formula	symmetry	case	measured	theory	remark	result
Ge13Si	R3m	neutral v_{Ge} (site 2 of 13), supercell of 42 atoms, under germanium-rich conditions	-	PET-OMat-S (machine-learned potential)	-	formation energy 2.37 eV
GaAlNAs	R3m	(11-20) surface, 3.6 Å film	-	r2SCAN	-	surface energy σ 0.25 J m-2
ZrHf2C2N	C2	-	-	PBEsol	-	D(E) averaged from about 0.4 eV below to about 0.4 eV above E_F 0.194 states/eV per atom
LiB2C4(010)	Amm2	slab thickness = 7.9 Å	-	PBEsol+D3	-	calculated bandgap 0.00 eV
rucklidgeite (PbBi2Te4)	R-3m	freestanding sheet, 2-layer-thick film	-	r2SCAN+rVV10	-	cleaving energy 0.30 J m-2
magnesium cadmium oxide (Mg3CdO4)	P3m1	-	-	PBEsol	-	transverse wave speed c_T in a polycrystalline solid 2.992 km s⁻¹; elastic-constant Debye temperature T_D 427.2 K
hafnium tungsten telluride (HfWTe8)	P422	(110) face, slab thickness = 14.0 Å	-	PET-OMat-S (machine-learned potential)	-	surface energy σ 0.09 J m-2
lead difluoride	Fm-3m	-	electronic permittivity = 2.9 (fluorite, approximate value), refractive index = 1.7545 (β, at 706.52 nm, 291.65 K)	PBEsol	-	average high-frequency dielectric constant 3.401; directionally averaged long-wavelength refractive index 1.844; refractive index difference n_e − n_o 0.000
TaW2 intermetallic	-	(10-10) thin film, approx. thickness: 8 Å, orientation: {211} (parent cubic basis)	-	PBE	-	D(E) averaged from about 0.2 eV below to about 0.2 eV above E_F 0.989 states/eV per atom
vacancy-ordered double perovskite Cs2PtCl6	Fm-3m	neutral Cs vacancy, 36-atom cell	undoped Cs2PtCl6 (Fm-3m): optical gap = 2.16 eV (powder)	PBE	-	calculated largest E_g near the Fermi energy 1.973 eV; calculated energy separation between the highest filled and lowest empty states 0.000 eV
TiPdSi2	P21/m	-	-	PET-OMat-S (machine-learned potential)	-	volume per atom 15.2 A^3/atom
bismuth ruthenium oxide (BiRuO3)	R3c	Cd_{Bi}, substituted fraction x = 1/6	-	PBE	doubtful: it includes the strain energy of another functional's geometry	substitutional energy -0.26 eV
AuCu4Al5	Cm	(010) surface, 4.1 Å film	-	BLYP	doubtful: it includes the strain energy of another functional's geometry	surface energy σ 0.78 J m-2
CsCl-type muriate of potash	-	O_{Cl}, substituted fraction x = 1/16	-	r2SCAN	-	cell parameter a 3.747 Å; average bond length at the dopant site (8 nearest neighbors) 3.158 Å; ΔV/V (per-atom volumes) -1.712 %
Cd6SSe5	P3m1	-	-	HSE06@PBE	-	calculated largest E_g near the Fermi energy 1.337 eV; calculated energy separation between the highest filled and lowest empty states 1.337 eV
sodium cadmium arsenide (Na5Cd2As3)	I4/mmm	neutral v_{Cd}, 30 atoms per supercell, pure elements as reference	-	LAK	doubtful: it includes the strain energy of another functional's geometry	formation energy 1.97 eV